Calculated properties

At the DFT-LDA level, the (100) face of tetragonal UCoP2 (space group P4/nmm) (5.5 Å film) shows a work function of 3.9 eV.
According to r²SCAN, iron on the germanium site (Fe_Ge) (3-fold site) in rhombohedral ZrGe2N4 (space group R3m) (1 in 8) has a net spin moment of the cell of 4.002 μB and a largest spin moment on one atom of 3.402 μB.
According to B3LYP, stannite-type Cu2CdSnTe4 has a theoretical gap between filled and empty levels of 0.832 eV.
According to r²SCAN, niobium on the iron site (Nb_Fe) (8-fold site) in xifengite (Fe5Si3) (1 in 20) has a lattice constant a of 6.765 Å, a lattice constant c of 4.761 Å, a mean distance from the doped site to its 8 nearest neighbours of 2.508 Å and a change in volume per atom of 3.968 %.
According to PET-OMAD-S (machine-learned potential), monoclinic BaSr3Ge2As4 (space group P21) has a shear modulus (Hill average) of 24.23 GPa, a Young's modulus (Hill average) of 60.03 GPa, a highest zone-centre vibration of the computed cell of 269.0 cm⁻¹, an energy of mixing from Ba2GeAs2 and Sr2GeAs2 in the P21/c structure of 7.989 meV/atom, a Poisson's ratio (Hill average) of 0.239 and a longitudinal speed of sound in a polycrystal of 3.740 km/s.
At the GGA-PBEsol level, Y substituting for Ba (site 1 of 2) in 6H-BaRuO3 (space group P63/mmc) (1 in 6) shows a substitution energy of -0.8 eV.
According to revTPSS, a neutral Pt vacancy in Zr2PtGe2 (space group P4/mbm) (30-atom cell) (remark: doubtful: the average over energy may be far from the value at the Fermi level itself, and can even change the other way) has a density of states within about 0.4 eV of the Fermi level of 0.524 states/eV per atom.
At the GGA-PBEsol level, orthorhombic Al2BAs3 (space group Imm2) shows a volume of 19 Å³ per atom.
At the DFT-LDA level, trigonal Mo2Se3Te (space group P3m1) shows a theoretical widest gap near the Fermi level of 0.650 eV and a theoretical gap between filled and empty levels of 0.650 eV. In experiments on Mo2Se3Te (alloy, P63/mmc), the optical gap is 1.42 eV (1 layer, photoluminescence peak).
At the r2SCAN+SOC level, a neutral Ta vacancy in TaMoIr2 (space group P4/mmm) (32-atom cell, from the pure elements) shows a formation energy of 4.5 eV.
At the r2SCAN+D3(BJ)-ATM level, the (100) face of tetragonal Nb2TiMoC4 (space group I-4m2) (6.6 Å film) shows a density of states within about 0.2 eV of the Fermi level of 0.493 states/eV per atom.
According to r²SCAN, tetragonal ZrPt2Si2 (space group P4/nmm) has a volume of 16 Å³ per atom.